DFT results

ytterbium iridium boride YbIr3B2 (space group P6/mmm) by DFT (r2SCAN) → largest local moment 0.29 μB, magnetization 0.00 T, magnitude of the spin polarisation P at the Fermi energy 0.0 %, energy change from FM to the most stable non-FM ordering -1 meV per magnetic atom
potassium nickel molybdenum oxide K8Ni2Mo3O16 (space group C2) by r2SCAN+U (remark: the magnetic order is undecided) → largest local moment 0.80 μB, magnetization 0.04 T, energy change from FM to the most stable non-FM ordering 0.0 meV per magnetic atom
U2Rh2Sn intermetallic (space group P4/mbm) by DFT-PBE → largest local moment 1.48 μB, magnetization 0.00 T, magnitude of the spin polarisation P at the Fermi energy 0.0 %, energy change from FM to the most stable non-FM ordering -7 meV per magnetic atom [measured: ordered moment 0.5 μB (single crystal, for U, single-crystal neutron diffraction)]
magnesium manganese nickel germanide MgMn2Ni3Ge3 (space group Pnma) by DFT (r2SCAN) (remark: the magnetic order is undecided) → largest local moment 3.92 μB, magnetization 0.02 T, magnitude of the spin polarisation P at the Fermi energy 9 %, energy change from FM to the most stable non-FM ordering -15 meV per magnetic atom
Fe7Sn intermetallic (space group Im-3m) by DFT (r2SCAN) → largest local moment 2.85 μB, magnetization 2.08 T, magnitude of the spin polarisation P at the Fermi energy 21 %, energy change from FM to the most stable non-FM ordering 156 meV per magnetic atom
iron thorium bromide FeThBr6 (space group P-1) by r2SCAN+U → largest local moment 3.65 μB, magnetization 0.00 T, energy change from FM to the most stable non-FM ordering -1 meV per magnetic atom
Li3Mn2Sn2 intermetallic (space group P4mm) by DFT (r2SCAN) → largest local moment 4.10 μB, magnetization 0.00 T, magnitude of the spin polarisation P at the Fermi energy 0.0 %, energy change from FM to the most stable non-FM ordering -32 meV per magnetic atom
Gd2NF2 (space group P-3m1) by DFT (r2SCAN) → largest local moment 6.91 μB, magnetization 0.00 T, magnitude of the spin polarisation P at the Fermi energy 0.0 %, energy change from FM to the most stable non-FM ordering -6 meV per magnetic atom
Cr2P2O7 (space group C2/m) by DFT (r2SCAN) → largest local moment 3.09 μB, magnetization 0.00 T, energy change from FM to the most stable non-FM ordering -9 meV per magnetic atom
Fe2Ga2GeN5 (space group P1) by DFT (r2SCAN) → largest local moment 3.39 μB, magnetization 0.00 T, energy change from FM to the most stable non-FM ordering -200.4 meV per magnetic atom
rubidium manganese fluoride RbMn2F6 (space group Imma) by r2SCAN+U → largest local moment 4.10 μB, magnetization 0.72 T, energy change from FM to the most stable non-FM ordering 12 meV per magnetic atom
CeFe8Ni4 intermetallic (space group I4/mmm) by DFT (r2SCAN) → largest local moment 2.91 μB, magnetization 1.61 T, magnitude of the spin polarisation P at the Fermi energy 57 %
Ba3CuO5 (space group I4/mcm) by DFT (r2SCAN) → largest local moment 1.00 μB, magnetization 0.23 T, magnitude of the spin polarisation P at the Fermi energy 100 %, energy change from FM to the most stable non-FM ordering 12 meV per magnetic atom
lithium chromium fluoride LiCr2F6 (space group R3) by DFT-PBE → largest local moment 2.86 μB, magnetization 0.75 T, magnitude of the spin polarisation P at the Fermi energy 100 %, energy change from FM to the most stable non-FM ordering 24 meV per magnetic atom
Ba3Zn2Ga4 intermetallic (space group P-62m) by DFT (r2SCAN) → largest local moment 0.06 μB, magnetization 0.01 T, magnitude of the spin polarisation P at the Fermi energy 29 %, energy change from FM to the most stable non-FM ordering 6 meV per magnetic atom
GdCuAl2 intermetallic (space group R-3m) by DFT (r2SCAN) → largest local moment 7.35 μB, magnetization 1.24 T, magnitude of the spin polarisation P at the Fermi energy 11 %, energy change from FM to the most stable non-FM ordering 22 meV per magnetic atom
manganese iron cobalt silicide MnFeCo4Si2 (space group P4/mmm) by DFT (r2SCAN) → largest local moment 3.23 μB, magnetization 1.47 T, magnitude of the spin polarisation P at the Fermi energy 100 %, energy change from FM to the most stable non-FM ordering 144 meV per magnetic atom [measured: Co2Fe0.5Mn0.5Si (alloy, Heusler, Fm-3m): saturation moment per atom 1.38 μB (epitaxial film, low temperature, SQUID magnetometry)]
YFe3Co2 intermetallic (space group P6/mmm) by DFT (r2SCAN) → largest local moment 2.83 μB, magnetization 1.45 T, magnitude of the spin polarisation P at the Fermi energy 51 %, energy change from FM to the most stable non-FM ordering 167 meV per magnetic atom
FeAsSe (space group Pmn2_1) by DFT (r2SCAN) → largest local moment 1.16 μB, magnetization 0.00 T, magnitude of the spin polarisation P at the Fermi energy 0.0 %, energy change from FM to the most stable non-FM ordering -24 meV per magnetic atom
ordered Hf0.5Ti0.5MnAl (space group Imm2) by DFT (r2SCAN) → largest local moment 3.11 μB, magnetization 0.00 T, magnitude of the spin polarisation P at the Fermi energy 0.0 %
USbS (space group P4/nmm) by DFT-PBE → largest local moment 2.27 μB, magnetization 0.45 T, magnitude of the spin polarisation P at the Fermi energy 82 %, energy change from FM to the most stable non-FM ordering 17 meV per magnetic atom
Cr3S4-type FeTi2S4 (space group C2/m) by DFT (r2SCAN) → largest local moment 3.05 μB, magnetization 0.21 T, magnitude of the spin polarisation P at the Fermi energy 65 %, energy change from FM to the most stable non-FM ordering 9 meV per magnetic atom
lanthanum scandium germanide LaScGe (space group I4/mmm) by DFT (r2SCAN) → largest local moment 0.26 μB, magnitude of the spin polarisation P at the Fermi energy 61 %
Ac2MnPdO6 (space group Fm-3m) by r2SCAN+U → largest local moment 3.62 μB, magnetization 0.00 T, energy change from FM to the most stable non-FM ordering -95.2 meV per magnetic atom